According to r2SCAN+D3(BJ), W2SnS3Se3 (Cm) (+1.6% (001) biaxial strain) has a largest S–ligand distance in the first coordination shell of 2.720 Å and a lattice strain Δd/d_0 of the (001) planes of -0.990 %.

According to DFT (PBEsol), Sc4Co (I4/m) (+1% biaxial strain in (100), no Poisson relaxation) has a DOS within ~0.2 eV of E_F of 1.220 states/eV per atom, a strain energy of 1.958 meV per atom and an average in-plane stress (tensile positive) of 1.538 GPa.

Measurements on BN (P63/mmc) find a = 2.5, c = 6.6 Å (hexagonal (h-BN)) and a density of 2.25 g/cm³ (graphite-like, crystal specific gravity). According to r2SCAN+rVV10, h-boron nitride has a lattice parameter along the a axis of 2.501 Å, a volumetric mass density of 2.332 g cm⁻³, a mean nearest-neighbor separation of 1.444 Å, a d_min(N–first shell) of 1.444 Å and a largest N–ligand distance in the first coordination shell of 1.444 Å.

According to r2SCAN+rVV10, Au2AgNiIn2 (P-4m2) has an enthalpy of formation of 0.02 eV/atom.

According to HSE06 hybrid DFT, YTi2N3 (I4/mmm) (at 4.5 GPa) has a volume of 10.9 Å³ per atom.

At the r2SCAN meta-GGA level, Sn2Ge4SiC (Fmm2) shows a lattice parameter along the a axis of 7.868 Å, a unit cell dimension b of 7.961 Å, a c of 11.19 Å, a volumetric mass density of 5.383 g cm⁻³, a mean nearest-neighbor separation of 2.259 Å and a d_min(C–first shell) of 2.063 Å.

At the MACE-MPA-0 (machine-learned potential) level, Cr6AlGe (Pm-3) shows a polycrystalline longitudinal sound velocity of 7.178 km s⁻¹, a polycrystalline transverse sound velocity of 4.151 km s⁻¹ and a θ_D from elastic constants of 597.3 K.

According to GFN1-xTB (tight binding), Ti4N3 (Cmmm) has a lowest optical phonon frequency at Γ (imaginary shown as negative) of 157.0 1/cm.

According to HSEsol, HfInSeS (R3m) has a calculated band gap of 0.00 eV.

Measurements on ZrVP (Pnma) find a volume of 15.39 Å³/atom (diffraction). At the rMS-RPBEl level, ZrVP (P-62m) (remark: doubtful) shows a volume of 15.5 Å³ per atom.

According to r2SCAN meta-GGA, NaMoTl2F6 (Fm-3m) has a net magnetization of 0.30 μ_B/atom.

According to r2SCAN meta-GGA, In2PbBr2I2 (C2/m) (+2.4% (100) biaxial strain) has a strain energy of 2.903 meV per atom and an average in-plane stress (tensile positive) of 0.495 GPa.

At the HSE06 hybrid DFT level, Sr2RuAlO6 (Fm-3m) (+1% (001) biaxial strain) (remark: not the ground state; without LO-TO splitting) shows a maximum zone-center phonon frequency (no LO-TO splitting) of 829 1/cm.

At the r2SCAN+rVV10 level, Mg2NiO3 (Immm) (uniaxial [100] strain of -1%) shows a highest spin moment of any atom of 1.634 Bohr magnetons, a strain energy of 0.927 meV per atom and a uniaxial tensile stress (negative in compression) of -3.275 GPa.

According to DFT (PBEsol), Na4SrAs2 (R-3m) has a θ_D from elastic constants of 265.4 K.

At the DFT (PBEsol) level, SrYAl4 (I-4m2) shows a DOS within ~0.2 eV of E_F of 0.648 states/eV per atom, a polycrystalline shear modulus in the Voigt-Reuss-Hill approximation of 32.17 GPa, a modulus of elasticity (Hill average) of 81.50 GPa, an elastic stiffness coefficient c11 of 77.65 GPa, an elastic stiffness coefficient c12 of 49.86 GPa and an elastic stiffness coefficient c13 of 35.83 GPa.

At the HSE06+D3 level, ClI (P2_1/c) (remark: without LO-TO splitting) shows a maximum zone-center phonon frequency (no LO-TO splitting) of 355 1/cm.

According to SCAN, Ba4H4At3I (I4mm) has a calculated direct band gap of 3.100 eV.

According to HSE06 hybrid DFT, CsInF3 (Fm-3m) has a calculated direct band gap of 4.089 eV.

According to HSE06 hybrid DFT, YLu3O8 (Cm) has an enthalpy of formation of -3.05 eV/atom.

At the DFT (PBEsol) level, TiWCN (Amm2) shows a volume of 10.0 Å³ per atom.

At the r2SCAN meta-GGA level, Hf2V (P4/nmm) shows a DOS within ~0.4 eV of E_F of 1.185 states/eV per atom and a max. Γ phonon freq. (computed cell) of 274.2 1/cm.

At the PET-OMAD-S (machine-learned potential) level, MgCdSeS (I4_1md) shows an enthalpy of formation of -0.92 eV/atom.

At the PET-OMat-S (machine-learned potential) level, Rb4AuBr3 (Cmmm) shows a volume of 43.9 Å³ per atom.

According to r2SCAN+D3(BJ), YSi2TaSe8 (I-4m2) (remark: doubtful) has a static dielectric constant κ of 25.1.

According to DFT (PBEsol), BaHfP2 (R-3m) has an enthalpy of formation of -1.16 eV/atom.

At the r2SCAN meta-GGA level, Ga2Al4N3P3 (Cm) shows an average electron effective mass of 0.28 m_e.

According to r2SCAN+SOC, Na2RbPS4 (I-42m) has an enthalpy of formation of -1.12 eV/atom.

According to r2SCAN meta-GGA, SrBi2O6 (P-31m) has a lowest optical phonon frequency at Γ (imaginary shown as negative) of 83.91 1/cm, a ⟨ε_∞⟩ of 4.052, a polarization-averaged long-wavelength refractive index of 2.013 and a birefringence (n_e − n_o) of -0.320.

At the PET-MAD-S 1.6 (machine-learned potential) level, Zn2Hg4Se5Te (P3m1) (+1% biaxial strain in the (10-10) plane) shows a volume of 28.5 Å³ per atom.

At the HISS level, Cs2KRbSeS (I2_12_12_1) shows a B_0 of 16 GPa.

At the DFT-LDA level, Y2PtCu (Amm2) shows a DOS within ~0.2 eV of E_F of 0.626 states/eV per atom and an avg. Fermi velocity v_F of 4.154 10⁵ m/s.